Relaxed structures from a DFT study of Er on Ga's site in Ga2O3 (R-3c)

They can include metastable forms and reference structures, such as a clean host or a free molecule. Learned potentials proposed many of the starting structures, and made any amorphous part.

A periodic cell (ErGa31O48, charge +1, net moment 1 μB), relaxed in DD-RSH-CAM with forces of up to 0.18 eV/Å left:
80
Lattice="-4.9855 -8.6352 0 -9.971 0 0 -4.9855 -2.8784 -8.9624" pbc="T T T"
Ga -14.984 -8.633 -8.665
Ga -9.975 -8.571 -8.686
Ga -12.387 -4.363 -8.721
Ga -7.547 -4.363 -8.705
O -14.086 -10.079 -7.855
O -11.46 -5.794 -7.854
O -14.058 -4.694 -7.918
O -9.26 -4.452 -7.857
O -6.988 -2.733 -7.899
O -8.9 -9.876 -7.848
O -11.702 -8.787 -7.809
O -16.671 -8.728 -7.814
O -14.196 -7.136 -7.822
O -9.202 -7.033 -7.846
O -6.484 -5.73 -7.824
O -11.764 -2.759 -7.825
Er -4.991 -2.951 -7.234
Ga -12.456 -7.196 -7.01
Ga -7.479 -7.175 -7.012
Ga -10.034 -2.908 -7.017
Ga -12.691 -10.04 -6.514
Ga -17.43 -10.019 -6.393
Ga -14.939 -5.849 -6.408
Ga -9.964 -5.759 -6.435
O -15.719 -10.207 -5.582
O -10.889 -10.038 -5.61
O -13.261 -8.493 -5.593
O -8.251 -8.483 -5.568
O -15.95 -7.212 -5.571
O -10.946 -7.186 -5.588
O -13.206 -5.896 -5.586
O -8.227 -5.877 -5.595
O -10.727 -4.197 -5.604
O -8.489 -2.88 -5.604
O -5.714 -4.251 -5.538
O -13.418 -2.845 -5.518
Ga -12.428 -4.328 -4.766
Ga -7.468 -4.305 -4.784
Ga -14.97 -8.642 -4.749
Ga -9.938 -8.522 -4.677
Ga -12.475 -7.184 -4.183
Ga -7.457 -7.172 -4.178
Ga -9.963 -2.878 -4.183
Ga -4.883 -2.963 -4.118
O -6.664 -2.933 -3.483
O -11.687 -5.623 -3.365
O -8.965 -4.318 -3.369
O -9.213 -1.307 -3.356
O -4.25 -1.307 -3.391
O -11.485 -8.612 -3.344
O -6.496 -8.629 -3.346
O -14.199 -7.331 -3.346
O -9.194 -7.3 -3.334
O -6.708 -5.617 -3.323
O -3.958 -4.36 -3.333
O -11.686 -3 -3.332
Ga -7.475 -1.453 -2.562
Ga -2.501 -1.427 -2.551
Ga -4.964 -5.78 -2.516
Ga -9.969 -5.744 -2.529
Ga -14.95 -8.648 -1.958
Ga -7.48 -4.368 -1.952
Ga -10.002 -8.627 -1.924
Ga -12.444 -4.319 -1.946
O -8.267 -8.788 -1.18
O -8.196 -2.785 -1.206
O -13.238 -8.769 -1.079
O -10.749 -7.062 -1.117
O -5.734 -7.096 -1.075
O -8.464 -5.779 -1.114
O -13.439 -5.739 -1.138
O -10.712 -4.45 -1.123
O -5.738 -4.45 -1.131
O -3.254 -2.751 -1.132
O -5.967 -1.456 -1.133
O -10.931 -1.425 -1.066
Ga -12.47 -7.165 -0.282
Ga -7.516 -7.231 -0.341
Ga -9.925 -2.913 -0.318
Ga -4.982 -2.89 -0.292

A periodic cell (ErGa31O48, charge +1, net moment 1 μB), relaxed in HSE06 with forces of up to 0.14 eV/Å left:
80
Lattice="-4.9855 -8.6352 0 -9.971 0 0 -4.9855 -2.8784 -8.9624" pbc="T T T"
Ga -14.943 -8.616 -8.657
Ga -9.984 -8.554 -8.701
Ga -12.409 -4.35 -8.688
Ga -7.548 -4.362 -8.714
O -8.854 -9.852 -7.892
O -9.199 -7.022 -7.857
O -9.257 -4.444 -7.854
O -6.995 -2.749 -7.91
O -14.038 -10.051 -7.822
O -11.694 -8.785 -7.825
O -16.647 -8.679 -7.845
O -14.183 -7.103 -7.813
O -11.463 -5.784 -7.848
O -6.481 -5.709 -7.825
O -14.076 -4.626 -7.849
O -11.742 -2.753 -7.795
Er -5.035 -2.843 -7.234
Ga -12.448 -7.206 -7.017
Ga -7.474 -7.132 -7.021
Ga -9.973 -2.886 -7.006
Ga -17.326 -9.907 -6.48
Ga -12.54 -10.048 -6.406
Ga -14.923 -5.799 -6.389
Ga -9.977 -5.759 -6.428
O -15.681 -10.181 -5.587
O -13.223 -8.49 -5.57
O -8.228 -8.472 -5.599
O -15.937 -7.19 -5.579
O -10.947 -7.205 -5.598
O -13.194 -5.884 -5.572
O -8.241 -5.883 -5.604
O -10.722 -4.196 -5.589
O -8.469 -2.885 -5.584
O -13.245 -2.818 -5.622
O -10.787 -10.197 -5.544
O -5.729 -4.227 -5.53
Ga -14.954 -8.62 -4.755
Ga -9.968 -8.646 -4.791
Ga -7.502 -4.342 -4.773
Ga -12.399 -4.377 -4.699
Ga -12.45 -7.218 -4.175
Ga -7.483 -7.201 -4.175
Ga -9.953 -2.875 -4.174
Ga -5.098 -2.928 -4.134
O -4.184 -1.397 -3.496
O -6.496 -8.636 -3.355
O -9.229 -7.345 -3.366
O -8.995 -4.338 -3.364
O -3.995 -4.299 -3.392
O -11.48 -8.652 -3.323
O -14.191 -7.328 -3.345
O -11.697 -5.647 -3.342
O -6.724 -5.647 -3.333
O -11.682 -3.012 -3.339
O -6.773 -3.024 -3.337
O -9.22 -1.305 -3.344
Ga -4.969 -5.755 -2.556
Ga -2.5 -1.435 -2.563
Ga -9.964 -5.762 -2.534
Ga -7.506 -1.447 -2.522
Ga -14.969 -8.633 -1.95
Ga -10.014 -8.601 -1.945
Ga -12.44 -4.295 -1.926
Ga -7.488 -4.337 -1.943
O -8.283 -8.781 -1.206
O -13.448 -5.716 -1.178
O -13.245 -8.759 -1.071
O -10.75 -7.056 -1.105
O -5.74 -7.091 -1.07
O -8.469 -5.771 -1.121
O -10.713 -4.436 -1.115
O -5.741 -4.441 -1.135
O -8.224 -2.765 -1.141
O -3.263 -2.743 -1.135
O -10.943 -1.423 -1.079
O -5.962 -1.438 -1.134
Ga -7.525 -7.22 -0.321
Ga -12.485 -7.145 -0.34
Ga -9.945 -2.89 -0.289
Ga -4.995 -2.876 -0.299

A periodic cell (ErGa31O48, charge +2), relaxed in HSE06 with forces of up to 0.23 eV/Å left:
80
Lattice="-4.9855 -8.6352 0 -9.971 0 0 -4.9855 -2.8784 -8.9624" pbc="T T T"
Ga -14.939 -8.563 -8.652
Ga -9.976 -8.562 -8.698
Ga -7.55 -4.35 -8.726
Ga -12.252 -4.255 -8.692
O -8.844 -9.903 -7.918
O -16.641 -8.62 -7.875
O -9.171 -7.029 -7.876
O -11.446 -5.776 -7.855
O -9.243 -4.456 -7.863
O -7.12 -2.725 -7.895
O -11.57 -2.638 -7.942
O -14.05 -9.967 -7.81
O -11.687 -8.764 -7.81
O -14.188 -6.926 -7.805
O -6.4 -5.642 -7.79
Er -5.167 -2.789 -7.293
O -13.554 -4.199 -7.172
Ga -12.438 -7.186 -7.006
Ga -7.462 -7.121 -7.019
Ga -9.924 -2.869 -7.031
Ga -17.322 -9.95 -6.604
Ga -12.574 -10.03 -6.393
Ga -9.974 -5.773 -6.436
Ga -14.958 -5.828 -6.249
O -13.274 -3.284 -6.068
O -15.747 -10.218 -5.592
O -10.785 -10.227 -5.584
O -8.223 -8.557 -5.62
O -13.269 -8.516 -5.557
O -10.944 -7.222 -5.607
O -8.237 -5.912 -5.612
O -10.713 -4.227 -5.594
O -8.493 -2.884 -5.574
O -15.96 -7.235 -5.546
O -13.219 -5.992 -5.503
O -5.777 -4.223 -5.539
Ga -9.964 -8.664 -4.831
Ga -7.542 -4.361 -4.759
Ga -14.987 -8.682 -4.733
Ga -12.393 -4.452 -4.729
Ga -12.485 -7.26 -4.152
Ga -7.488 -7.231 -4.166
Ga -9.989 -2.902 -4.19
Ga -5.149 -2.938 -4.132
O -4.258 -1.399 -3.501
O -9.229 -7.358 -3.392
O -4.019 -4.3 -3.428
O -11.735 -3.004 -3.384
O -11.511 -8.669 -3.336
O -6.518 -8.671 -3.322
O -14.225 -7.357 -3.305
O -11.715 -5.661 -3.348
O -6.744 -5.661 -3.327
O -9.017 -4.338 -3.342
O -6.817 -3.026 -3.312
O -9.262 -1.34 -3.315
Ga -9.973 -5.789 -2.558
Ga -4.991 -5.756 -2.56
Ga -2.591 -1.44 -2.63
Ga -7.536 -1.438 -2.518
Ga -10.015 -8.615 -1.98
Ga -12.469 -4.309 -1.973
Ga -14.978 -8.627 -1.923
Ga -7.497 -4.308 -1.913
O -8.277 -8.788 -1.227
O -10.728 -7.037 -1.174
O -13.46 -5.72 -1.196
O -3.221 -2.735 -1.155
O -5.934 -1.464 -1.163
O -8.478 -5.724 -1.092
O -10.746 -4.442 -1.146
O -5.738 -4.44 -1.142
O -13.229 -8.772 -1.046
O -5.761 -7.103 -1.024
O -8.241 -2.713 -1.025
O -10.831 -1.356 -0.882
Ga -12.451 -7.132 -0.401
Ga -10.001 -2.952 -0.358
Ga -7.559 -7.202 -0.325
Ga -4.963 -2.893 -0.309

A periodic cell (ErGa31O48), relaxed in HSE06:
80
Lattice="-4.9855 -8.6352 0 -9.971 0 0 -4.9855 -2.8784 -8.9624" pbc="T T T"
Ga -14.958 -8.634 -8.657
Ga -9.978 -8.57 -8.695
Ga -7.532 -4.353 -8.695
Ga -12.407 -4.342 -8.696
O -8.879 -9.88 -7.883
O -11.467 -5.783 -7.852
O -14.087 -4.64 -7.883
O -9.249 -4.445 -7.85
O -6.949 -2.745 -7.883
O -14.028 -10.055 -7.824
O -11.697 -8.775 -7.833
O -16.654 -8.726 -7.824
O -14.193 -7.116 -7.823
O -9.202 -7.034 -7.85
O -6.491 -5.738 -7.834
O -11.728 -2.747 -7.833
Er -4.987 -2.881 -7.171
Ga -12.456 -7.204 -7.022
Ga -7.475 -7.181 -7.022
Ga -9.986 -2.879 -7.022
Ga -12.523 -10.06 -6.404
Ga -17.41 -10.03 -6.405
Ga -14.941 -5.814 -6.404
Ga -9.973 -5.755 -6.423
O -15.701 -10.202 -5.584
O -13.231 -8.497 -5.583
O -8.239 -8.493 -5.586
O -15.943 -7.208 -5.582
O -10.951 -7.196 -5.602
O -13.208 -5.892 -5.586
O -8.236 -5.885 -5.603
O -5.738 -4.256 -5.55
O -10.732 -4.191 -5.602
O -8.472 -2.886 -5.585
O -10.79 -10.176 -5.55
O -13.392 -2.839 -5.549
Ga -14.958 -8.635 -4.766
Ga -9.985 -8.631 -4.776
Ga -12.457 -4.308 -4.775
Ga -7.477 -4.329 -4.775
Ga -12.464 -7.185 -4.177
Ga -7.489 -7.198 -4.177
Ga -9.965 -2.882 -4.177
Ga -4.987 -2.876 -4.189
O -6.499 -8.634 -3.354
O -14.201 -7.322 -3.353
O -9.227 -7.316 -3.367
O -11.699 -5.617 -3.367
O -8.991 -4.329 -3.368
O -3.998 -4.305 -3.367
O -6.717 -3.017 -3.367
O -9.217 -1.306 -3.353
O -4.244 -1.305 -3.366
O -11.505 -8.622 -3.334
O -6.724 -5.648 -3.333
O -11.687 -2.992 -3.332
Ga -4.97 -5.75 -2.552
Ga -7.484 -1.455 -2.553
Ga -2.506 -1.425 -2.552
Ga -9.973 -5.755 -2.539
Ga -9.991 -8.628 -1.957
Ga -12.451 -4.304 -1.956
Ga -7.477 -4.336 -1.956
Ga -14.958 -8.634 -1.947
O -8.263 -8.771 -1.165
O -13.437 -5.73 -1.163
O -8.22 -2.771 -1.166
O -13.241 -8.76 -1.08
O -10.736 -7.064 -1.121
O -5.739 -7.089 -1.079
O -8.461 -5.764 -1.12
O -10.721 -4.444 -1.122
O -5.737 -4.446 -1.129
O -3.256 -2.746 -1.128
O -10.938 -1.423 -1.079
O -5.969 -1.445 -1.128
Ga -12.461 -7.158 -0.307
Ga -7.514 -7.21 -0.307
Ga -9.942 -2.9 -0.307
Ga -4.987 -2.878 -0.303

A periodic cell (ErGa31O48, charge +1, atomic moments summing to 0.9 μB), relaxed in HSE06 with forces of up to 0.12 eV/Å left:
80
Lattice="-4.9855 -8.6352 0 -9.971 0 0 -4.9855 -2.8784 -8.9624" pbc="T T T"
Ga -14.979 -8.636 -8.658
Ga -9.971 -8.577 -8.683
Ga -12.392 -4.353 -8.709
Ga -7.535 -4.362 -8.695
O -11.465 -5.791 -7.855
O -14.071 -4.665 -7.91
O -9.254 -4.45 -7.856
O -6.958 -2.737 -7.884
O -14.066 -10.078 -7.85
O -8.911 -9.895 -7.842
O -11.692 -8.789 -7.801
O -16.672 -8.733 -7.819
O -14.196 -7.126 -7.826
O -9.204 -7.035 -7.848
O -6.484 -5.736 -7.825
O -11.758 -2.754 -7.826
Er -4.989 -2.944 -7.204
Ga -12.459 -7.193 -7.013
Ga -7.479 -7.18 -7.021
Ga -10.025 -2.903 -7.023
Ga -12.658 -10.052 -6.481
Ga -17.43 -10.025 -6.39
Ga -14.943 -5.835 -6.406
Ga -9.969 -5.76 -6.428
O -15.716 -10.209 -5.582
O -10.87 -10.082 -5.601
O -13.253 -8.492 -5.589
O -8.253 -8.49 -5.574
O -15.952 -7.207 -5.573
O -10.952 -7.19 -5.592
O -13.211 -5.892 -5.587
O -8.23 -5.884 -5.601
O -10.728 -4.196 -5.603
O -8.489 -2.889 -5.6
O -5.718 -4.239 -5.547
O -13.423 -2.847 -5.533
Ga -14.971 -8.641 -4.76
Ga -12.433 -4.324 -4.774
Ga -7.474 -4.314 -4.799
Ga -9.952 -8.55 -4.703
Ga -12.475 -7.18 -4.175
Ga -7.465 -7.177 -4.173
Ga -9.963 -2.879 -4.174
Ga -4.888 -2.949 -4.132
O -6.674 -2.923 -3.492
O -11.688 -5.62 -3.364
O -8.964 -4.319 -3.367
O -9.217 -1.304 -3.354
O -4.249 -1.309 -3.389
O -11.489 -8.612 -3.343
O -6.498 -8.628 -3.347
O -14.201 -7.331 -3.348
O -9.2 -7.305 -3.34
O -6.711 -5.612 -3.328
O -3.965 -4.354 -3.338
O -11.688 -3 -3.334
Ga -7.481 -1.441 -2.562
Ga -2.501 -1.428 -2.555
Ga -4.967 -5.778 -2.527
Ga -9.969 -5.748 -2.535
Ga -14.954 -8.645 -1.946
Ga -9.998 -8.625 -1.923
Ga -7.483 -4.367 -1.946
Ga -12.444 -4.318 -1.94
O -8.262 -8.789 -1.172
O -8.198 -2.78 -1.202
O -13.237 -8.766 -1.082
O -10.746 -7.064 -1.115
O -5.738 -7.088 -1.075
O -8.46 -5.778 -1.11
O -13.44 -5.741 -1.138
O -10.711 -4.45 -1.122
O -5.742 -4.445 -1.135
O -3.254 -2.752 -1.132
O -5.967 -1.453 -1.136
O -10.933 -1.427 -1.072
Ga -12.469 -7.168 -0.289
Ga -7.513 -7.232 -0.339
Ga -9.93 -2.907 -0.322
Ga -4.983 -2.886 -0.301

A periodic cell (ErGa31O48, charge +2), relaxed in DD-RSH-CAM with forces of up to 0.11 eV/Å left:
80
Lattice="-4.9855 -8.6352 0 -9.971 0 0 -4.9855 -2.8784 -8.9624" pbc="T T T"
Ga -14.939 -8.57 -8.657
Ga -9.974 -8.56 -8.706
Ga -12.253 -4.256 -8.689
Ga -7.547 -4.344 -8.737
O -8.846 -9.904 -7.92
O -16.641 -8.619 -7.875
O -9.172 -7.026 -7.876
O -9.238 -4.453 -7.865
O -7.097 -2.721 -7.906
O -11.575 -2.637 -7.937
O -14.044 -9.972 -7.813
O -11.687 -8.761 -7.811
O -14.19 -6.931 -7.805
O -11.443 -5.772 -7.849
O -6.396 -5.639 -7.795
Er -5.166 -2.772 -7.258
O -13.561 -4.187 -7.171
Ga -12.438 -7.184 -6.999
Ga -7.462 -7.118 -7.013
Ga -9.925 -2.871 -7.026
Ga -17.315 -9.94 -6.612
Ga -12.579 -10.026 -6.405
Ga -9.97 -5.773 -6.445
Ga -14.959 -5.83 -6.254
O -13.266 -3.289 -6.066
O -15.743 -10.216 -5.598
O -10.788 -10.223 -5.573
O -8.225 -8.553 -5.624
O -13.268 -8.515 -5.559
O -10.945 -7.22 -5.609
O -8.235 -5.91 -5.614
O -10.709 -4.227 -5.597
O -8.493 -2.882 -5.58
O -15.963 -7.233 -5.546
O -13.22 -5.991 -5.505
O -5.775 -4.223 -5.527
Ga -9.965 -8.657 -4.818
Ga -7.543 -4.358 -4.754
Ga -14.986 -8.681 -4.729
Ga -12.389 -4.457 -4.73
Ga -12.487 -7.26 -4.157
Ga -7.487 -7.227 -4.169
Ga -9.987 -2.901 -4.195
Ga -5.151 -2.939 -4.121
O -4.259 -1.397 -3.49
O -9.228 -7.358 -3.39
O -4.016 -4.305 -3.428
O -11.736 -3.007 -3.389
O -11.511 -8.667 -3.331
O -6.518 -8.672 -3.328
O -14.226 -7.358 -3.307
O -11.714 -5.664 -3.348
O -6.742 -5.66 -3.327
O -9.017 -4.338 -3.343
O -6.819 -3.026 -3.308
O -9.257 -1.339 -3.319
Ga -9.975 -5.79 -2.55
Ga -4.992 -5.759 -2.553
Ga -2.587 -1.442 -2.623
Ga -7.537 -1.44 -2.507
Ga -10.015 -8.617 -1.982
Ga -12.472 -4.312 -1.982
Ga -14.981 -8.631 -1.929
Ga -7.498 -4.311 -1.919
O -8.28 -8.79 -1.223
O -10.728 -7.042 -1.169
O -13.461 -5.722 -1.194
O -3.223 -2.741 -1.157
O -5.939 -1.463 -1.158
O -8.48 -5.728 -1.097
O -10.749 -4.452 -1.148
O -5.739 -4.439 -1.142
O -13.231 -8.778 -1.043
O -5.759 -7.099 -1.033
O -8.246 -2.717 -1.022
O -10.848 -1.374 -0.917
Ga -12.453 -7.137 -0.395
Ga -10.008 -2.96 -0.36
Ga -7.554 -7.201 -0.325
Ga -4.963 -2.89 -0.305

A periodic cell (ErGa31O48), relaxed in DD-RSH-CAM:
80
Lattice="-4.9855 -8.6352 0 -9.971 0 0 -4.9855 -2.8784 -8.9624" pbc="T T T"
Ga -14.96 -8.635 -8.658
Ga -9.976 -8.571 -8.697
Ga -7.531 -4.35 -8.697
Ga -12.408 -4.344 -8.698
O -8.878 -9.887 -7.888
O -9.201 -7.034 -7.85
O -11.464 -5.783 -7.851
O -14.092 -4.635 -7.886
O -6.941 -2.74 -7.889
O -14.028 -10.056 -7.824
O -11.698 -8.771 -7.833
O -16.657 -8.726 -7.824
O -14.194 -7.117 -7.822
O -6.491 -5.74 -7.832
O -9.247 -4.444 -7.849
O -11.725 -2.748 -7.833
Er -4.986 -2.88 -7.16
Ga -12.457 -7.203 -7.016
Ga -7.476 -7.182 -7.016
Ga -9.986 -2.88 -7.015
Ga -12.523 -10.059 -6.411
Ga -17.409 -10.031 -6.412
Ga -14.942 -5.814 -6.41
Ga -9.972 -5.756 -6.43
O -15.702 -10.202 -5.584
O -13.232 -8.499 -5.584
O -8.237 -8.495 -5.588
O -15.945 -7.207 -5.583
O -10.953 -7.194 -5.602
O -13.21 -5.895 -5.586
O -8.237 -5.886 -5.602
O -10.731 -4.193 -5.603
O -8.475 -2.884 -5.587
O -10.79 -10.176 -5.546
O -5.738 -4.256 -5.547
O -13.39 -2.836 -5.544
Ga -14.958 -8.635 -4.765
Ga -9.983 -8.63 -4.775
Ga -12.456 -4.31 -4.774
Ga -7.479 -4.327 -4.774
Ga -12.465 -7.187 -4.179
Ga -7.488 -7.199 -4.179
Ga -9.967 -2.882 -4.179
Ga -4.986 -2.876 -4.187
O -6.497 -8.635 -3.352
O -14.202 -7.32 -3.352
O -9.227 -7.315 -3.366
O -11.699 -5.616 -3.367
O -8.99 -4.329 -3.367
O -3.995 -4.306 -3.365
O -6.718 -3.016 -3.364
O -9.217 -1.305 -3.353
O -4.244 -1.303 -3.365
O -11.504 -8.624 -3.334
O -6.723 -5.647 -3.334
O -11.689 -2.991 -3.332
Ga -9.973 -5.755 -2.533
Ga -4.969 -5.749 -2.546
Ga -7.485 -1.456 -2.546
Ga -2.507 -1.424 -2.545
Ga -14.957 -8.634 -1.952
Ga -9.991 -8.629 -1.963
Ga -12.45 -4.304 -1.962
Ga -7.476 -4.337 -1.962
O -8.265 -8.771 -1.163
O -13.437 -5.73 -1.163
O -8.22 -2.775 -1.164
O -13.239 -8.763 -1.083
O -10.736 -7.065 -1.123
O -5.738 -7.087 -1.083
O -8.464 -5.763 -1.122
O -10.721 -4.445 -1.122
O -5.736 -4.447 -1.129
O -3.254 -2.747 -1.127
O -10.94 -1.421 -1.08
O -5.971 -1.445 -1.128
Ga -12.46 -7.162 -0.307
Ga -7.513 -7.208 -0.306
Ga -9.945 -2.898 -0.305
Ga -4.986 -2.877 -0.3

A periodic cell (ErGa31O48, charge +1, atomic moments summing to 0.8 μB), relaxed in DD-RSH-CAM with forces of up to 0.15 eV/Å left:
80
Lattice="-4.9855 -8.6352 0 -9.971 0 0 -4.9855 -2.8784 -8.9624" pbc="T T T"
Ga -14.985 -8.635 -8.66
Ga -9.978 -8.579 -8.68
Ga -12.389 -4.358 -8.718
Ga -7.536 -4.361 -8.698
O -14.08 -10.084 -7.855
O -11.461 -5.789 -7.852
O -14.069 -4.67 -7.919
O -9.253 -4.45 -7.855
O -6.952 -2.732 -7.894
O -8.917 -9.904 -7.842
O -11.706 -8.782 -7.81
O -16.679 -8.733 -7.816
O -14.198 -7.131 -7.822
O -9.203 -7.038 -7.845
O -6.483 -5.736 -7.823
O -11.761 -2.758 -7.825
Er -4.987 -2.954 -7.201
Ga -12.457 -7.194 -7.011
Ga -7.48 -7.177 -7.013
Ga -10.034 -2.909 -7.017
Ga -12.683 -10.041 -6.514
Ga -17.435 -10.025 -6.394
Ga -14.943 -5.841 -6.411
Ga -9.963 -5.76 -6.434
O -15.721 -10.208 -5.583
O -10.877 -10.045 -5.622
O -13.259 -8.496 -5.594
O -8.252 -8.487 -5.569
O -15.952 -7.209 -5.572
O -10.948 -7.185 -5.589
O -13.211 -5.895 -5.588
O -8.227 -5.877 -5.595
O -10.728 -4.199 -5.605
O -5.716 -4.235 -5.551
O -8.489 -2.878 -5.608
O -13.43 -2.847 -5.525
Ga -14.97 -8.642 -4.756
Ga -12.432 -4.327 -4.773
Ga -7.469 -4.303 -4.791
Ga -9.937 -8.521 -4.679
Ga -12.475 -7.186 -4.177
Ga -7.457 -7.173 -4.172
Ga -9.965 -2.878 -4.177
Ga -4.884 -2.961 -4.113
O -6.665 -2.933 -3.486
O -11.688 -5.623 -3.364
O -8.964 -4.318 -3.367
O -9.213 -1.307 -3.356
O -4.248 -1.305 -3.392
O -11.483 -8.616 -3.345
O -6.495 -8.63 -3.345
O -14.199 -7.328 -3.347
O -9.194 -7.298 -3.332
O -6.704 -5.612 -3.329
O -3.959 -4.359 -3.334
O -11.691 -2.997 -3.335
Ga -7.475 -1.455 -2.562
Ga -4.965 -5.779 -2.516
Ga -9.97 -5.743 -2.529
Ga -2.501 -1.426 -2.549
Ga -14.949 -8.648 -1.954
Ga -7.48 -4.368 -1.951
Ga -10 -8.627 -1.921
Ga -12.443 -4.32 -1.945
O -8.266 -8.788 -1.171
O -8.198 -2.786 -1.198
O -13.234 -8.772 -1.085
O -10.749 -7.065 -1.117
O -5.734 -7.092 -1.081
O -8.465 -5.778 -1.114
O -13.44 -5.741 -1.134
O -10.714 -4.45 -1.122
O -5.739 -4.448 -1.131
O -3.252 -2.754 -1.133
O -5.966 -1.456 -1.135
O -10.933 -1.425 -1.07
Ga -12.472 -7.172 -0.287
Ga -7.508 -7.228 -0.342
Ga -9.931 -2.908 -0.322
Ga -4.98 -2.889 -0.297
